DFT results

- LaH₂I [R3̄m, No. 166]: DFT (r2SCAN) calculated minimum vertical band gap 2.995 eV
- In2Al3As4Sb [R3m]: hybrid DFT (HSE06) calculated minimum vertical band gap 1.067 eV, hole effective mass (harmonic mean over directions) 0.201 m₀
- KNbO2 [R3m]: hybrid DFT (HSE06) calculated minimum vertical band gap 2.351 eV
- Cd₂GeS₄ [I4̄, No. 82], at the lattice parameters of Cd₂GeSe₄: HLE17 calculated minimum vertical band gap 2.139 eV
- hexagonal BN, +1.5% shear, axes [112̄0] and [11̄00]: r2SCAN+rVV10 calculated minimum vertical band gap 5.162 eV; vs measured: BN (hexagonal (layered), P63/mmc): smallest direct gap = 6.42 eV (film, 300 K, photocurrent excitation spectroscopy)
- Cd₆MgSe₃Te₄ [R3m, No. 160]: DFT (PBEsol) calculated minimum vertical band gap 0.224 eV
- InGaAl₂P₄ [Pmm2, No. 25]: hybrid DFT (HSE06) calculated minimum vertical band gap 2.328 eV
- Sr4SSe3 [P4/mmm]: DD-RSH-CAM calculated minimum vertical band gap 3.836 eV
- AgSrCO₃F [P6̄m2, No. 187], at the lattice parameters of KSrCO₃F: DFT-LDA calculated minimum vertical band gap 1.543 eV
- KC2S2 [I4/mmm]: DFT-LDA calculated minimum vertical band gap 1.668 eV
- AlCl₃ [R3̄, No. 148], under 4.5 GPa pressure: DD-RSH-CAM calculated minimum vertical band gap 8.665 eV
- CdZnSeTe [P3m1, No. 156], -3% biaxial strain parallel to (0001): B3LYP calculated minimum vertical band gap 1.139 eV, strain energy 15.07 meV atom⁻¹, average in-plane stress (tensile positive) -2.703 GPa
- RbCdSb [P6₃/mmc, No. 194], at the lattice parameters of CsCdSb: LC-ωPBE calculated minimum vertical band gap 4.694 eV
- K₂LiP [R3m, No. 160]: DFT-LDA calculated minimum vertical band gap 0.733 eV
- K₂TlTaSe₄ [I4̄2m, No. 121]: rev-vdW-DF2 calculated minimum vertical band gap 2.000 eV
- B1 KF, +1.6% biaxial strain parallel to (111): DD-RSH-CAM calculated minimum vertical band gap 12.40 eV; vs measured: unstrained KF (rock salt, Fm-3m): band gap = 10.8 eV (mostly low-temperature values)
- Pb₂Sn₂Se₂TeS [Cm, No. 8], uniaxially strained by -1.6% along [010]: DFT (PBEsol) (remark: doubtful: the cells may differ in a second way, such as a distortion that only some of them made, so their differences needn't come from the stated change) calculated minimum vertical band gap 0.342 eV
- MgPbP₂ [I4̄2d, No. 122], at the lattice parameters of MgGeP₂: DFT (r2SCAN) calculated minimum vertical band gap 1.262 eV
- Na₂YBiTe₄ [P2/m, No. 10], -2% biaxial strain parallel to (100): hybrid DFT (HSE06) calculated minimum vertical band gap 2.122 eV
- SnSi₅ [Imm2, No. 44], uniaxially strained by -3% along [001]: WC (remark: doubtful: the gap is so narrow that the bands may be crossed or inverted) calculated minimum vertical band gap 0.429 eV
- Cd₅SnS₄Te₂ [P3m1, No. 156]: vdW-DF3-opt1 (remark: doubtful: the gap is so narrow that the bands may be crossed or inverted) calculated minimum vertical band gap 0.029 eV
- rutile GeO₂: DFT (PBEsol) calculated minimum vertical band gap 1.581 eV; vs measured: band gap = 4.68 eV (rutile)
- theta-Al2O3 [C2/m], -2% biaxial strain in the (001) plane: CAM-B3LYP calculated minimum vertical band gap 10.63 eV; vs measured: unstrained Al2O3 (α (sapphire), R-3c): band gap = 8.8 eV
- BaSnF₄ [P4/mmm, No. 123]: hybrid DFT (HSE06) calculated minimum vertical band gap 5.392 eV, hole effective mass (harmonic mean over directions) 1.752 m₀
- TlHI₂ [C2/c, No. 15]: TASK calculated minimum vertical band gap 4.650 eV
- CuAgAl2C2O2Cl8 [P1], +1.5% uniaxial strain along [010], other dimensions held: DD-RSH-CAM calculated minimum vertical band gap 8.438 eV
- Cu₂HgTiSe₄ [I4̄2m, No. 121]: hybrid DFT (HSE06) calculated minimum vertical band gap 1.207 eV, hole effective mass (harmonic mean over directions) 0.567 m₀
- Mg₈SeSTe₆ [Pm, No. 6], uniaxially strained by +1% along [010]: hybrid DFT (HSE06) calculated minimum vertical band gap 3.293 eV, strain energy 0.382 meV atom⁻¹, uniaxial stress (tension positive) 0.391 GPa
- MgZnS₂ [I4̄2d, No. 122]: hybrid DFT (HSE06) calculated minimum vertical band gap 3.957 eV
- CsZn₄P₃ [R3̄m, No. 166]: M06 calculated minimum vertical band gap 1.925 eV
- MgLi2SiTe4 [I-42m]: hybrid DFT (HSE06) calculated minimum vertical band gap 2.261 eV
- CaO₂ [C2/c, No. 15], -3% biaxial strain parallel to (001): hybrid DFT (HSE06) calculated minimum vertical band gap 5.210 eV